Calculated properties

BaNd2ZnO5 [#140] / r2SCAN / shear modulus: 69 GPa / Young's modulus: 175 GPa
V2WO6 [P42/mnm] / r²SCAN+U / shear modulus: 100 GPa / Young's modulus: 261 GPa
MgAl [#123] / r²SCAN+rVV10 / shear modulus: 38 GPa / Young's modulus: 94 GPa
LaInO [#129] / r2SCAN / shear modulus: 15 GPa / Young's modulus: 42 GPa
Tl2TiO3 [#62] / r2SCAN / shear modulus: 15 GPa / Young's modulus: 37 GPa
Cs6RbAs [#15] / r2SCAN / shear modulus: 1 GPa / Young's modulus: 2 GPa
Pt2Te [#194] / r²SCAN+rVV10 / shear modulus: 50 GPa / Young's modulus: 136 GPa
Ag2CuSbTe4 [#121] / r²SCAN+rVV10 / shear modulus: 12 GPa / Young's modulus: 33 GPa
cavoite (CaV3O7) / r²SCAN+U / shear modulus: 39 GPa / Young's modulus: 96 GPa
ScNbB3 [#63] / r2SCAN / shear modulus: 211 GPa / Young's modulus: 485 GPa
FeAl2O4 [#227] / r2SCAN / shear modulus: 84 GPa / Young's modulus: 222 GPa; vs lab value: shear modulus = 84.5 GPa (single crystal, MHz ultrasonics)
Pu2Ga [#194] / r2SCAN / shear modulus: 30 GPa / Young's modulus: 76 GPa
Cs4IrO5 [#79] / r2SCAN / shear modulus: 12 GPa / Young's modulus: 31 GPa
antifluorite Li2S / r²SCAN+rVV10 / shear modulus: 36 GPa / Young's modulus: 84 GPa
Cu6Mn9O20 [P-1] / r²SCAN+U / shear modulus: 56 GPa / Young's modulus: 151 GPa
In2Te5(I) / r²SCAN+rVV10 / shear modulus: 10 GPa / Young's modulus: 27 GPa
ScPb [I41/amd] / r2SCAN / shear modulus: 43 GPa / Young's modulus: 107 GPa
AsHS2 [#33] / PBEsol / shear modulus: 10 GPa / Young's modulus: 23 GPa
YCuSb2 [#129] / r²SCAN+rVV10 / shear modulus: 31 GPa / Young's modulus: 82 GPa
Ti5GaSb3 [#193] / r2SCAN / shear modulus: 76 GPa / Young's modulus: 189 GPa
Mn3Fe [#71] / r2SCAN / shear modulus: 77 GPa / Young's modulus: 180 GPa
Al4TiO8 [#12] / r2SCAN / shear modulus: 104 GPa / Young's modulus: 263 GPa
CuCd2(PO4)2 [#2] / r²SCAN+U / shear modulus: 30 GPa / Young's modulus: 80 GPa
Y2Pd3Sn5 [#36] / r2SCAN / shear modulus: 32 GPa / Young's modulus: 86 GPa